Within DFT (PBEsol), AlB2-type tantalum diboride (P6/mmm) is found to have a K0 of 319 GPa. As measured, TaB2 (P6/mmm) has a bulk modulus of 336.3 GPa (AlB2-type hexagonal, powder, equation of state from high-pressure X-ray diffraction).